At the GGA-PBEsol level, berlinite (aluminium phosphate) shows a cell volume per atom of 13 Å^3/atom. Experimentally, it has a volume of 12.88 Å³/atom (298 K, diffraction).
According to GGA-PBE, K₂PtH₆ (potassium hexahydridoplatinate) (Fm-3m, cubic) (biaxial ε_∥ = -1.2%, (110) plane) has a cell volume per atom of 15 Å^3/atom.
At the PBE+U level, Cr₃BaO₇ (Pmmn, orthorhombic) shows a cell volume per atom of 15 Å^3/atom.
At the SevenNet-0 (machine-learned potential) level, ordered PbZr₀.₅Ti₀.₅O₃ (Pmm2, orthorhombic) shows a cell volume per atom of 14 Å^3/atom.
At the PET-OMat-S (machine-learned potential) level, GaAlSb2 (R3m) shows a cell volume per atom of 30 Å^3/atom.
At the PET-OMAD-S (machine-learned potential) level, SrCl₂ (strontium chloride) (Pnnm, orthorhombic) shows a cell volume per atom of 33 Å^3/atom. Experimentally, SrCl2 (Fm-3m) has a volume of 28.30 Å³/atom (diffraction).
At the GGA-PBEsol level, WMoO4 (Cmmm) shows a cell volume per atom of 11 Å^3/atom.
At the r²SCAN level, Lu₃GaO₆ (R3, rhombohedral) shows a cell volume per atom of 12 Å^3/atom.
At the r²SCAN+rVV10 level, AlAuTe₂ (P-3m1, trigonal) shows a cell volume per atom of 24 Å^3/atom.
At the PET-OMat-S (machine-learned potential) level, SrZrO₃ (SZO) (P4mm, tetragonal) (at a pressure of 3 GPa) shows a cell volume per atom of 14 Å^3/atom. Experimentally, SrZrO3 (Pnma) at ambient pressure has a volume of 13.79 Å³/atom (diffraction).
At the MACE-MPA-0 (machine-learned potential) level, awaruite (Ni₃Fe) shows a cell volume per atom of 11 Å^3/atom. In the lab, it shows a volume of 11.14 Å³/atom (diffraction).
At the PET-OMAD-S (machine-learned potential) level, 8H-silicon carbide (P6₃mc, hexagonal) (-1% strain applied along the [1-100] axis) shows a cell volume per atom of 10 Å^3/atom. Experiment gives unstrained SiC (8-layer polytype, P63mc) a volume of 10.34 Å³/atom (diffraction).
At the PET-OMat-S (machine-learned potential) level, rhodochrosite (manganese carbonate) shows a cell volume per atom of 11 Å^3/atom. In experiments on it, the volume is 10.29 Å³/atom (295 K, diffraction).
At the r²SCAN level, ZrSi₂O₆ (C222, orthorhombic) shows a cell volume per atom of 17 Å^3/atom.
According to Stillinger-Weber (force field), ordered ZnS₀.₅Te₀.₅ (R3m, rhombohedral) (biaxial ε_∥ = +1.6%, (0001) plane) has a cell volume per atom of 25 Å^3/atom.
According to PBE+D3(BJ), Cd₂AsCl (P3m1, trigonal) has a cell volume per atom of 29 Å^3/atom.
According to PBE+U, PbFCl (F-43m, cubic) has a cell volume per atom of 24 Å^3/atom. In the lab, PbFCl (P4/nmm) shows a volume of 20.40 Å³/atom (diffraction).
At the GGA-PBEsol level, ordered Cd₀.₇₅Hg₀.₂₅Te (P-43m, cubic) shows a cell volume per atom of 34 Å^3/atom.
According to CHGNet 0.3.0 (machine-learned potential), NiPtFe₂ (Pmm2, orthorhombic) (biaxial ε_∥ = -1.5%, (010) plane) has a cell volume per atom of 12 Å^3/atom.
According to EAM (force field), hexagonal NiMg₂ (P6₂22, hexagonal) (biaxial ε_∥ = +1%, (11-20) plane) (remark: doubtful: it relaxed to a cell whose proportions differ from the given one's by over 8%) has a cell volume per atom of 19 Å^3/atom. Measurements on unstrained NiMg2 (P6222) find a volume of 17.17 Å³/atom (diffraction).
According to GFN1-xTB (tight binding), CaTi2O4 (Cmcm) (-1.6% uniaxial strain along [010]) has a cell volume per atom of 7 Å^3/atom. Measurements on unstrained CaTi2O4 (Cmcm) find a volume of 10.87 Å³/atom (diffraction).
At the PET-OMat-S (machine-learned potential) level, CrMoSb₄ (P2, monoclinic) shows a cell volume per atom of 23 Å^3/atom.
At the GGA-PBEsol level, Mg2Bi2O7 (C2/m) shows a cell volume per atom of 15 Å^3/atom.
According to rigid-ion Morse (force field), rutile germania (P4₂/mnm, tetragonal) has a cell volume per atom of 9 Å^3/atom. Experimentally, GeO2 (P42/mnm) has a volume of 9.20 Å³/atom (diffraction).